NbSe6Te2V3 (P3m1, No. 156) (cell parameters taken from NbZr3Se6Te2) was studied in r²SCAN+D3(BJ), where its magnetic moment equals 0.36 μ_B/atom.
Tl3MnCl5 (I4/mcm) was studied in PBEsol, where its magnetic moment equals 0.56 μ_B/atom.
FeAg2CuO4 (iron silver copper oxide) (P2/m, No. 10) was studied in TASK, where its magnetic moment equals 0.55 μ_B/atom.
Within r²SCAN, the V-Ni compound VNi7 (Fm-3m, No. 225) (ε_biax = +3% in the (001) plane) (remark: doubtful) is found to have a magnetic moment of 0.30 μ_B/atom.
Within r²SCAN, the Co-Cd compound CoCd (P6/mmm, No. 191) (parallel spins) is found to have a magnetic moment of 0.69 μ_B/atom.
Within PBEsol+SOC, Eu2Ni3 (P-3m1) is found to have a magnetic moment of 2.76 μ_B/atom.
the W-Co-Rh compound WCo4Rh4 (Cm, No. 8) (ε_biax = +1% in the (100) plane) was studied in PBEsol, where its magnetic moment equals 0.64 μ_B/atom.
Within r²SCAN+rVV10, BaCaFeO6Sr (P4_2/mmc, No. 131) is found to have a magnetic moment of 0.40 μ_B/atom.
the Fe-Mn-Pt-Ni compound FeMnPt3Ni (P4mm, No. 99) (6 GPa) was studied in LDA (remark: not the ground state), where its magnetic moment equals 0.87 μ_B/atom.
Within PBEsol, RhNiCu5 (Cm) is found to have a magnetic moment of 0.03 μ_B/atom.
the V-Ru-Co-Al compound VRuCoAl (P4mm, No. 99) was studied in AM05, where its magnetic moment equals 0.23 μ_B/atom.
Co6PtGe4 (cobalt platinum germanide) (P3m1, No. 156) was studied in r²SCAN, where its magnetic moment equals 0.60 μ_B/atom.
the Co-Ni-Al compound CoNi5Al (I4mm, No. 107) was studied in OFR2, where its magnetic moment equals 0.57 μ_B/atom.
Within N12, the Zr-Mn-Zn compound ZrMn2Zn3 (P4/mmm, No. 123) (-3% biaxial strain in (001), no Poisson relaxation) is found to have a magnetic moment of 0.00 μ_B/atom.
Within WC, Pt5Ni3 (Cmmm) (spins ferromagnetic) is found to have a magnetic moment of 0.33 μ_B/atom.
the Co-Pt-Ni compound CoPtNi (P3m1, No. 156) (+3% biaxial strain in (11-20), no Poisson relaxation) was studied in PBEsol, where its magnetic moment equals 0.93 μ_B/atom.
Within r²SCAN, Fe6RuGe (iron ruthenium germanide) (P4/mmm, No. 123) is found to have a magnetic moment of 2.04 μ_B/atom.
Li3NpO4 (lithium neptunium oxide) (Fmmm, No. 69) was studied in PBEsol+SOC, where its magnetic moment equals 0.21 μ_B/atom.
MnCo7 (Fm-3m) was studied in LDA, where its magnetic moment equals 1.29 μ_B/atom.
CrAsSiO (Pmmn) (spins up-down-up-down) was studied in HSE06, where its magnetic moment equals 0.00 μ_B/atom.
Within MS1, the Sr-Au-Ni compound SrAu3Ni2 (P6/mmm, No. 191) is found to have a magnetic moment of 0.10 μ_B/atom.
Within PBEsol, the Co-Ni-Cu compound CoNi3Cu4 (P4mm, No. 99) is found to have a magnetic moment of 0.39 μ_B/atom.
Ni7Si (P-6m2) was studied in r²SCAN, where its magnetic moment equals 0.46 μ_B/atom.
Within r²SCAN, the Ru-Ni-Pt-Pd compound RuNi2Pt2Pd (I-4m2, No. 119) (remark: doubtful) is found to have a magnetic moment of 0.35 μ_B/atom.
Experiment gives unstrained Fe3Ge (hexagonal DO19, P63/mmc) a saturation moment per atom of 1.637 μB (5 K, VSM magnetometry). D019 Fe3Ge (P63/mmc) (-3.6% biaxial strain in the (0001) plane) was studied in BEEF-vdW, where its magnetic moment equals 1.59 μ_B/atom.
IrIn2BiO8 (iridium indium bismuth oxide) (Cmmm, No. 65) was studied in HSE06, where its magnetic moment equals 0.17 μ_B/atom.
the Co-Cu compound CoCu7 (P-6m2, No. 187) was studied in r²SCAN, where its magnetic moment equals 0.19 μ_B/atom.
Within TM, Co2HfPt2Zn2Zr (P-4m2, No. 115) is found to have a magnetic moment of 0.26 μ_B/atom.
the Nb-Ru-Co-Ga compound NbRuCoGa (F-43m, No. 216) (cell parameters taken from NbRuCoAl) was studied in MS-PBEl, where its magnetic moment equals 0.25 μ_B/atom.
Within PBEsol, Mg2Co10As3P (C2) is found to have a magnetic moment of 0.26 μ_B/atom.
V2Co3Pd (C2) (on the lattice of V2Co3Ni) was studied in SOGGA11, where its magnetic moment equals 0.24 μ_B/atom.
Within TM, FeCo4Pt (F-43m) is found to have a magnetic moment of 1.71 μ_B/atom.